| formula | space group | system | method | remark | result | measured |
|---|---|---|---|---|---|---|
| face-centered cubic Au | - | neutral vacancy (v(Au)), 27-site supercell, all Δμ = 0 relative to the elemental phases | DFT-PBE | doubtful: it includes the strain energy of another functional's geometry | ΔE_f 0.38 eV | Au (Fm-3m): vacancy formation energy = 0.97 eV (mean of at least ten determinations) |
| Ga₃Se₂S | Cm, no. 8 | 2D slab, 1L | HSE06@PBE | - | computed energy band gap 2.98 eV | - |
| ReCoB | Pnma | (100) surface, 11.1 Å film | DFT-PBEsol | - | mean nearest-neighbor separation 2.128 Å; film thickness t from the outermost nuclear positions 10.46 Å; smallest interatomic separation 1.974 Å | - |
| AlB3N2P2 | Cm | sheet, 2 layers | PBE+D3(BJ) | - | cleavage energy 0.40 J m⁻² | - |
| WSSe | Cm, no. 8 | 2D slab, 2-layer | PBE+D3(BJ) | doubtful | ionisation energy 5.11 eV | - |
| Al₁₀MoW | P312, no. 149 | neutral missing Al atom (v(Al)) (site 3 of 5), cell size N_atoms = 36 | DFT (LDA) | doubtful: the average over energy may be far from the value at the Fermi level itself, and can even change the other way | density of states N(E) averaged over approximately E_F ± 0.4 eV 0.278 states/eV per atom | - |
| Mn2CuSn | Ama2 | (100) surface, 4.3 Å film | DFT (LDA) | doubtful: it includes the strain energy of another functional's geometry | surface energy γ 1.43 J m⁻² | - |
| rhombohedral Sb | - | Bi substitutional (Bi(Sb)), substitution level 1/32 | DFT-PBEsol | - | density of states N(E) averaged over approximately E_F ± 0.4 eV 0.256 states/eV per atom | - |
| monoclinic HfO2 | P21/c | - | revPBE | doubtful: it includes the strain energy of another functional's geometry | enthalpy of formation -3.51 eV atom⁻¹ | formation enthalpy = -1113 kJ/mol, or -3.8457 eV/atom (monoclinic, 298 K) |
| (112̄0)-oriented Zn₂STe surface | R3m, no. 160 | 4.0 Å thick | DFT-PBE | - | ionisation energy 5.72 eV | - |
| ZrO2 | P42/nmc | (100) surface, 3.6 Å film | DFT-PBE | - | conduction band minimum below the vacuum level 2.67 eV | ZrO2 (phase not stated): electron affinity = 2.5 eV |
| Sn₂Zr₂S₃Se₅ | P1, no. 1 | neutral S-on-Se antisite defect (S(Se)) (site 1 of 5), 24-site supercell, all Δμ = 0 relative to the elemental phases | DFT (LDA) | doubtful: it includes the strain energy of another functional's geometry | ΔE_f -0.31 eV | - |
| Ge₂SiN₄ | I4̄2d, no. 122 | neutral missing Ge atom (v(Ge)), 28-site supercell, all Δμ = 0 relative to the elemental phases | DFT (LDA) | doubtful: it includes the strain energy of another functional's geometry | ΔE_f 9.07 eV | - |
| (110)-oriented CaSrN surface | P2/m, no. 10 | 12.6 Å thick | DFT-PBEsol | - | workfunction 2.24 eV | - |
| Ga₂GeSiO₇ | Cm, no. 8 | - | DFT-PBEsol | - | enthalpy of formation -2.11 eV atom⁻¹ | - |
| Sc₃InYN₅ | Cm, no. 8 | - | PET-MAD-S 1.6 (machine-learned potential) | - | polycrystalline transverse sound velocity 4.754 km s⁻¹; Debye temperature (elastic) 678.5 K | - |
| SiGe₇ | P4̄3m, no. 215 | - | DFT-PBEsol | - | mixing energy relative to Ge and Si in the Fd3̄m structure 7.875 meV atom⁻¹ | - |
| (112̄0)-oriented TiAs surface | P6₃/mmc, no. 194 | 3.6 Å thick | DFT-PBE | - | mean nearest-neighbor separation 2.508 Å; film thickness t from the outermost nuclear positions 2.451 Å; smallest interatomic separation 2.508 Å | - |
| (100)-oriented HInO₂ surface | Pmn2₁, no. 31 | 10.0 Å thick | DFT-PBE | - | surface energy γ 1.07 J m⁻² | - |
| 3C-SiC | F4̄3m, no. 216 | - | PET-MAD-S 1.6+D3(BJ) (machine-learned potential) | - | average volume per atom 10.2 Å3/atom | volume = 10.35 Å³/atom (diffraction) |
| CaSb₂ | Cmcm, no. 63 | neutral missing Ca atom (v(Ca)), cell size N_atoms = 30 | PBE+D3 | - | density of states N(E) averaged over approximately E_F ± 0.4 eV 0.368 states/eV per atom | - |
| (010)-oriented SnGeSi surface | Cm, no. 8 | 6.3 Å layer with hydrogen surface passivation | hybrid DFT (HSE06) | - | computed min. direct gap 2.117 eV | - |
| WMoSe₃Te | - | 2D slab | DFT (r2SCAN) | - | lattice constant a 3.381 Å; unit-cell edge length b 5.839 Å; mean nearest-neighbor separation 2.562 Å; thickness between the outermost atoms 3.526 Å; avg. distance from W to its 6 NNs 2.595 Å; avg. distance from Mo to its 6 NNs 2.572 Å | - |
| RuSc | R3̄m, no. 166 | - | DFT-PBE | - | ρλ product along [001] 6.271 10⁻¹⁶ Ω m² | - |